Computed values

WCrB₈ in Pmn2₁, under an applied pressure of 12 GPa by DFT-PBEsol => volume 7.6 Å³ per atom
Au₄SrSb₄ in I4/m by DFT-HSE06 => volume 27.9 Å³ per atom
Hf₃Se₄Te₂ in C2/m by rev-vdW-DF2 => volume 26.8 Å³ per atom
Pt₂Co in I4/mmm, +1% (001) biaxial strain by DFT-PBEsol => volume 13.8 Å³ per atom
MnGeO₃ ilmenite, -0.5% (0001) biaxial strain by DFT-PBEsol => volume 10.4 Å³ per atom [observed: unstrained MnGeO3 (Pbca): volume 12.20 Å³/atom (diffraction)]
Ge4Sb2S7 in R-3m, -2% uniaxial strain along [1-100] by rev-vdW-DF2 => volume 21.4 Å³ per atom
CdGeO3 in R-3c, at 20 GPa by DFT (LDA) => volume 9.4 Å³ per atom [observed: CdGeO3 (C2/c) at ambient pressure: volume 12.98 Å³/atom (diffraction)]
Ni₂YGe₂ in I4/mmm by DFT-PBEsol => volume 15.6 Å³ per atom
Sn₄PdNiOs₂Ta₄ in I4̄, +3% (001) biaxial strain by DFT-PBEsol => volume 19.8 Å³ per atom
CsVN2 in Fd-3m, +0.5% uniaxial strain along [110] by PET-OMat-S+D3(BJ) (machine-learned potential) => volume 18.2 Å³ per atom
BiOF in R3̄m by DFT-r2SCAN => volume 15.5 Å³ per atom [observed: BiOF (P4/nmm): volume 14.66 Å³/atom (diffraction)]
D019 MoCo3 in P63/mmc, +1% biaxial strain in the (0001) plane by EAM (force field) => volume 12.4 Å³ per atom [observed: unstrained MoCo3 (P63/mmc): volume 11.69 Å³/atom (diffraction)]
NiRu₂OsLa₂ in C2/m by optB88-vdW => volume 18.6 Å³ per atom
Cu₂Se in Pn3̄m by DFT-HSE06 => volume 24.1 Å³ per atom [observed: Cu2Se (F-43m): volume 16.60 Å³/atom (diffraction)]
B₅N₄P in Imm2 by DFT-PBEsol => volume 6.9 Å³ per atom
Hf4WN4 in I4/m, +1.2% biaxial strain in the (100) plane by MACE-MPA-0 (machine-learned potential) => volume 12.6 Å³ per atom
ordered Hf₀.₂₅Zr₀.₂₅Ti₀.₅NbGe in Amm2 by DFT-PBEsol => volume 17.3 Å³ per atom
TiTa7 in P4/mmm, +1% uniaxial strain along [001] by MACE-MPA-0 (machine-learned potential) => volume 18.1 Å³ per atom
La2Sc6SbAs7 in Imm2 by DFT-r2SCAN => volume 23.5 Å³ per atom
SnTaTeS₂Se in Cm by r²SCAN+rVV10 => volume 26.3 Å³ per atom
VW₃S₈ in P6̄m2 by rev-vdW-DF2 => volume 17.8 Å³ per atom
In₃Cu₄Ni₄Pd in P3m1, under an applied pressure of 9 GPa by r²SCAN+rVV10 => volume 12.7 Å³ per atom
Ca2AsI in P3m1 by PET-MAD-S 1.6 (machine-learned potential) => volume 34.4 Å³ per atom [observed: Ca2AsI (R-3m): volume 31.10 Å³/atom (diffraction)]
Co₃MoW₂ in Pmm2 by r²SCAN+rVV10 => volume 12.9 Å³ per atom